DFT results

compound & space group & method & result & experiment \\
\hline
rhombohedral Pt$_2$BP$_7$F$_{24}$ & R3m, rhombohedral & HSE06 with spin-orbit coupling & band gap with spin-orbit coupling in HSE06 4.08 eV; spin splitting at the valence edge in HSE06 0.000 meV; linear coefficient of the valence edge's spin splitting in HSE06 0.06 eV Å; share of Rashba's pattern in the valence edge's spins in HSE06 29 %; share of the valence edge's spins on one axis in HSE06 94 %; overall share of the valence edge's spins on one axis in HSE06 82 % & - \\
sulvanite-type Cu$_3$NbS$_4$ & - & HSE06 with spin-orbit coupling & band gap with spin-orbit coupling in HSE06 2.60 eV; split-off energy of the valence edge in HSE06 0.036 eV; spin splitting at the valence edge in HSE06 0.000 meV; linear coefficient of the valence edge's spin splitting in HSE06 0.00 eV Å; share of Rashba's pattern in the valence edge's spins in HSE06 0.00 %; spin splitting at the conduction edge in HSE06 0.000 meV & - \\
chalcopyrite MgSiAs$_2$ & - & HSE06 with spin-orbit coupling & band gap with spin-orbit coupling in HSE06 1.76 eV; spin splitting at the valence edge in HSE06 0.000 meV; linear coefficient of the valence edge's spin splitting in HSE06 0.20 eV Å; share of Rashba's pattern in the valence edge's spins in HSE06 0.00 %; share of the valence edge's spins on one axis in HSE06 50 %; overall share of the valence edge's spins on one axis in HSE06 50 % & band gap 1.83 eV \\
monoclinic BiO$_2$ (bismuth oxide) & C2/c, monoclinic & HSE06 with spin-orbit coupling & band gap with spin-orbit coupling in HSE06 2.33 eV; spin splitting at the valence edge in HSE06 0.000 meV; linear coefficient of the valence edge's spin splitting in HSE06 0.00 eV Å; share of Rashba's pattern in the valence edge's spins in HSE06 0.00 %; spin splitting at the conduction edge in HSE06 0.000 meV; linear coefficient of the conduction edge's spin splitting in HSE06 0.00 eV Å & optical gap 2.0 eV (at an unstated temperature) \\